Simulation summary

formula, symmetry, case, observed, theory, result
Au, Fm-3m, at 6 GPa, "Au (Fm-3m) at ambient pressure: volume 16.88 Å³/atom (293 K, diffraction)", vdW-DF-cx, V/N 16.9 Å^3/atom
MgZnSSe, P3m1, "(0001)-plane biaxial strain: -1.5%, cell clamped out of plane", -, WC, strain energy 4.152 meV/atom; mean in-plane stress (negative in compression) -2.016 GPa
rutile germanium dioxide, P42/mnm, (001) plane strained biaxially by +0.75%, -, GGA-PBEsol, perpendicular strain ε_⊥ along the (001) normal -0.457 %
TaV, Pm-3m, -, -, GGA-PBEsol, bulk modulus 201 GPa
AlB2-type zirconium diboride, P6/mmm, "(10-10)-plane biaxial strain: +1%, cell clamped out of plane", -, r²SCAN, DOS near E_F (about ±0.2 eV) 0.101 states/eV per atom; strain energy 3.949 meV/atom; mean in-plane stress (negative in compression) 6.016 GPa
β-mercury sulfide, -, -, "HgS (F-43m): optical gap 0.54 eV (film, absorption edge from transmission and reflection)", HSE06, theoretical band gap 0.42 eV
rhombohedral germanium telluride, -, (0001) plane strained biaxially by +1%, "unstrained GeTe (R3m): optical gap 0.8 eV (crystalline, approximate absorption edge, probably Burstein-shifted above the true gap)", PW91, theoretical band gap 0.63 eV
B1 yttrium nitride, -, -, -, PET-OMAD-S (machine-learned potential), G_H 121.2 GPa; E_Hill 289.1 GPa; C11 329.0 GPa; C12 70.61 GPa; C44 116.2 GPa; highest zone-center phonon frequency of the computed cell 461.0 cm^-1
NiAs-type scandium monotelluride, -, -, -, GGA-PBEsol, Θ_D (elastic) 283.5 K
boron nitride, P-6m2, P-6m2 starting geometry, "BN (hexagonal (h-BN), P63/mmc): smallest direct gap 6.45 eV (film, doped, 300 K, photocurrent excitation spectroscopy)", GW (G0W0 from PBEsol), theoretical smallest direct gap 6.128 eV
Ca4S3O, Pm-3m, -, -, revPBE+D3(BJ), bulk modulus 67 GPa
rock-salt NaCl, Fm-3m, at 2 GPa, "NaCl (NaCl type, Fm-3m) at ambient pressure: band gap 8.5 eV", GW (G0W0 from PBE), theoretical band gap 8.39 eV